Computed values

Ti2GaN MAX phase, Bi-on-Ti substitution, 1 of 16 replaced by DFT-r2SCAN => mean density of states in a window of roughly ±0.4 eV centred on EF 0.455 states/eV per atom
U2N2Te in I4/mmm, C substituting for N, 1 in 10 by DFT (LDA) => mean density of states in a window of roughly ±0.4 eV centred on EF 1.818 states/eV per atom, spin polarization around the Fermi energy 80.50 %, total spin moment ms of the cell 18.91 μ_B, highest spin magnetic moment among all atomic sites 1.441 μ_B
AuAs2F12 in P-1, O-on-F substitution (site 5 of 6), 1 of 24 replaced by r2SCAN+D3(BJ) => mean density of states in a window of roughly ±0.4 eV centred on EF 0.096 states/eV per atom
TaW3SSe7 in Cm, neutral vacancy on the Se sublattice (site 3 of 7), simulation box of 24 atoms by rVV10 => mean density of states in a window of roughly ±0.4 eV centred on EF 0.163 states/eV per atom
face-centered cubic nickel by TM => mean density of states in a window of roughly ±0.4 eV centred on EF 1.317 states/eV per atom, spin polarization around the Fermi energy -72.22 %, highest spin magnetic moment among all atomic sites 0.686 μ_B; vs expt.: ordered moment = 0.62 μB (for Ni, neutron scattering)
Ca4Au3Sb in I4/mmm, neutral Sb-on-Au antisite defect (8-fold site), simulation box of 32 atoms by DFT-PBEsol => mean density of states in a window of roughly ±0.4 eV centred on EF 0.387 states/eV per atom
Mg4Bi3 in I-43d, neutral Bi-on-Mg antisite defect, simulation box of 28 atoms by DFT-HSE06 => mean density of states in a window of roughly ±0.4 eV centred on EF 0.419 states/eV per atom
Y3RhIn2Al3 in P31m, Fe-on-Al substitution, 1 of 9 replaced by DFT-HSE06 => mean density of states in a window of roughly ±0.4 eV centred on EF 0.336 states/eV per atom, spin polarization around the Fermi energy 1.65 %, total spin moment ms of the cell 3.598 μ_B, highest spin magnetic moment among all atomic sites 3.537 μ_B
Ir3Zn2Ga in Cmmm by DFT-PBEsol => mean density of states in a window of roughly ±0.4 eV centred on EF 0.490 states/eV per atom
LaCoBN in P4/nmm by HISS => mean density of states in a window of roughly ±0.4 eV centred on EF 0.073 states/eV per atom
Rh2Al5 in P6_3/mmc, Ag-on-Rh substitution (9-fold site), 1 of 8 replaced by DFT-r2SCAN => mean density of states in a window of roughly ±0.4 eV centred on EF 0.237 states/eV per atom
Ta2WSn in Ama2 by DFT-r2SCAN => mean density of states in a window of roughly ±0.4 eV centred on EF 0.448 states/eV per atom, energy of mixing ΔE_mix (reference states: W3Sn and Ta3Sn, both in space group Pm-3n) -83.24 meV atom⁻¹
BaIr2GaSn in P4/nmm by DFT-HSE06 => mean density of states in a window of roughly ±0.4 eV centred on EF 0.360 states/eV per atom
SrPd3P in C2/m, neutral vacancy on the Pd sublattice (12-fold site), simulation box of 30 atoms by HSEsol => mean density of states in a window of roughly ±0.4 eV centred on EF 0.331 states/eV per atom
ZrTa3C4 in R-3m, neutral O in an interstitial position, simulation box of 32 atoms by DFT (LDA) => mean density of states in a window of roughly ±0.4 eV centred on EF 0.290 states/eV per atom
Y4TeSe2 in R-3m, neutral vacancy on the Se sublattice, simulation box of 28 atoms by DFT-HSE06 => mean density of states in a window of roughly ±0.4 eV centred on EF 0.527 states/eV per atom